Simulation summary

RuIr2Si6 (P-3m1), neutral Ir vacancy, 36-atom cell, from the pure elements / GGA-PBEsol / formation energy 2.5 eV
As4BiGa5 (Cm), As-site P (site 2 of 2), 1 in every 12 substituted / GGA-PBE (remark: doubtful: it includes the strain energy of another functional's geometry) / substitution energy 0.0 eV
LaO8Si2Ta (I-4m2), (100) surface, t_film = 3.4 Å / HSE06@PBE / electron affinity 4.2 eV
Te2W (Pmn2_1), two-dimensional crystal, number of layers: 2 / optB88-vdW (remark: doubtful: the result may have an error that comes from the set-up or the analysis) / work function 3.8 eV; vs lab value: Te2W (Pmn21): work function = 4.9 eV ((001) face, laser ARPES)
Ga2TeSe (P-3m1), sheet, 2 layers / r2SCAN+D4 (remark: doubtful) / electron affinity 4.5 eV
GaInO4Zn (R3m), (11-20) surface, t_film = 8.2 Å / LDA / surface energy 1.3 J/m²
RbO3Br (R3m), (11-20) surface, 6.1 Å film / PBE0@PBE / ionization energy 8.1 eV
CdO3Zr (R32) / GW (G₀W₀@PBE) / calculated band gap 3.7 eV
ordered Hf0.5Zr0.5N (C2/m) / PET-OMAD-S (machine-learned potential) / volume 12 Å³ per atom
Ru3Sb (Pm-3m), (111) surface, t_film = 9.0 Å / GGA-PBEsol / surface energy 1.4 J/m²
vacancy-ordered double perovskite Cl6Rb2W (Fm-3m), neutral vacancy on the Rb sublattice, relative to the pure elements, supercell of 36 atoms / PET-MAD-S 1.6 (machine-learned potential) / formation energy 3.1 eV
Ge4STe2Se, sheet / revTPSS (remark: doubtful: it includes the strain energy of another functional's geometry) / formation energy -0.1 eV per atom
GaB4N5 (R3m), C substituting for N (site 1 of 5), 20% C / GGA-PBEsol / calculated gap between filled and empty levels 0.000 eV
WTaS2Se2 (P-6m2), Ga substituting for Ta, 1 in 4 / PET-OMat-S (machine-learned potential) (remark: doubtful: it includes the strain energy of another functional's geometry) / substitution energy 3.6 eV
In3P2Sb (P2), neutral P self-interstitial, 24-atom supercell / GGA-PBEsol / largest shift of a host atom 0.811 Å
AlIn2N5Sc2 (Imm2), (010) surface, t_film = 4.6 Å / AM05 / ionization energy 4.1 eV
ordered Ta0.5Nb0.5P (Imm2), neutral vacancy on the Nb sublattice, 32-atom supercell / r²SCAN / mean outward shift of the defect site's first shell of neighbours 0.027 Å / largest shift of a host atom 0.042 Å
lautite (CuAsS) (Pnma), (001) surface, 10.7 Å film / PET-MAD-S 1.6 (machine-learned potential) / surface energy 1.1 J/m²
P2-CoNaO2 (P6_3/mmc) / GGA-PBE / lattice constant a 2.923 Å / lattice constant c 10.48 Å
CsCl-type AlRu, Al-site Si, 1 in every 16 substituted / GGA-PBEsol / density of states within about 0.4 eV of the Fermi level 0.694 states/eV per atom
YP (Fm-3m) / LDA / density of states within about 0.2 eV of the Fermi level 0.118 states/eV per atom
Si7C (P-4m2), neutral C vacancy, 32-atom cell / GGA-PBEsol / density of states within about 0.4 eV of the Fermi level 0.115 states/eV per atom
SiSr (Cmcm) / PET-MAD-S 1.6 (machine-learned potential) / volume 28 Å³ per atom; vs lab value: volume = 27.64 Å³/atom (diffraction)
Nb8As5P2Se (P1), close pair / GGA-PBE / shortest distance between the two Se atoms 3.385 Å
Ta3As2P (Imm2), (010) surface, 10.2 Å film / GGA-PBEsol / calculated band gap 0.0 eV
C2PbSi (R3m), (11-20) surface, t_film = 10.2 Å / GGA-PBEsol / work function 4.6 eV
PbCl2-type BaCl2, (010) surface, t_film = 7.0 Å / GGA-PBEsol / surface energy 0.3 J/m²
Ba2SO5 (C2/m) / GGA-PBE / density 4.294 g/cm³ / mean distance to the nearest neighbour 1.859 Å / lattice constant a 14.56 Å / lattice constant b 5.945 Å / lattice constant c 7.648 Å / β of the conventional cell 115.4 °
Sr3Sn2O7 (Cmcm), Sb substituting for Sn, 1 in 4 / GGA-PBEsol / calculated widest gap near the Fermi level 1.738 eV / calculated gap between filled and empty levels 0.000 eV
ordered Zn0.5Cd0.5S (P-4m2) / WC (remark: doubtful: it includes the strain energy of another functional's geometry) / energy of mixing from CdS and ZnS in the F-43m structure 16.24 meV/atom
Y2Ni2Ge (Immm), (100) surface, 6.1 Å film / r²SCAN / work function 3.4 eV
Mo2S7SeW2 (Pm), two-dimensional crystal, number of layers: 1 / PBE+D3(BJ) / mean distance to the nearest neighbour 2.414 Å / height between the outermost atoms 3.352 Å / lattice constant a 3.171 Å / lattice constant b 10.98 Å